Calculated properties

1. La2Ni2Al (space group Immm): DFT (r2SCAN) V/N 20.9 Å³/atom
2. MoPt2-type VNi2, -1.6% (001) biaxial strain: MEAM (force field) (remark: doubtful: it relaxed to a cell whose proportions differ from the given one's by over 8%) V/N 11.9 Å³/atom; vs observed: unstrained VNi2 (Immm): volume 11.57 Å³/atom (diffraction)
3. BSe (space group R-3m), +1.6% biaxial strain in the (0001) plane: PET-MAD-S 1.6+D3(BJ) (machine-learned potential) V/N 16.0 Å³/atom
4. tetragonal Mg2YCu2 (space group I4/mmm): SevenNet-0 (machine-learned potential) V/N 19.5 Å³/atom
5. monoclinic InB3N4 (space group Cm), -1% (001) biaxial strain: DFT (r2SCAN) V/N 8.6 Å³/atom
6. In4NP2As (space group R3m), at 6 GPa: DFT (PBEsol) V/N 21.8 Å³/atom
7. orthorhombic ordered BaSe0.8Te0.2 (space group Immm): DFT (PBEsol) V/N 36.4 Å³/atom
8. Li2InCl3 (space group P-4m2), at 4 GPa: DFT (r2SCAN) V/N 20.4 Å³/atom
9. white tin (Sn), +1% uniaxial deformation along [001]: DFT (PBEsol) V/N 27.0 Å³/atom; vs observed: unstrained Sn (I41/amd): volume 27.06 Å³/atom (298 K, diffraction)
10. CsKTe (space group F-43m): MS2 V/N 53.1 Å³/atom
11. tetragonal La3RuZn2 (space group P4/mmm), -1.6% (001) biaxial strain: MACE-MPA-0 (machine-learned potential) V/N 24.9 Å³/atom
12. orthorhombic TaMoB2 (space group Amm2): optB88-vdW V/N 10.9 Å³/atom
13. InAl7N5P3 (space group Pm): DFT (r2SCAN) V/N 14.3 Å³/atom
14. tetragonal ZnSnBi2 (space group I-42d), +1.5% uniaxial deformation along [001]: hybrid DFT (HSE06) V/N 35.0 Å³/atom
15. orthorhombic Al6PAs5 (space group C222): DFT (PBEsol) V/N 22.4 Å³/atom
16. In3AlP3As (space group R3m): SOGGA V/N 24.5 Å³/atom
17. rhombohedral SnPb3S3Se (space group R3m): DFT (r2SCAN) V/N 26.8 Å³/atom
18. orthorhombic ordered AlP0.5Sb0.5 (space group Pmc21): DFT (r2SCAN) V/N 24.6 Å³/atom
19. cubic Ta2WIr (space group Fm-3m): M06-SX V/N 16.5 Å³/atom
20. Tl2GeCl5Br (space group I4mm): hybrid DFT (HSE06) V/N 28.7 Å³/atom
21. B2 YZn (space group Pm-3m), at 2 GPa: DFT (r2SCAN) V/N 21.9 Å³/atom; vs observed: YZn (Pm-3m) at ambient pressure: volume 22.90 Å³/atom (diffraction)
22. orthorhombic Rb3ClBr2 (space group Immm): DFT (PBEsol) V/N 38.4 Å³/atom
23. monoclinic MgRuO4 (space group P2/c): hybrid DFT (HSE06) V/N 10.6 Å³/atom
24. ZrPd2Cd (space group Fm-3m): DFT (r2SCAN) V/N 17.6 Å³/atom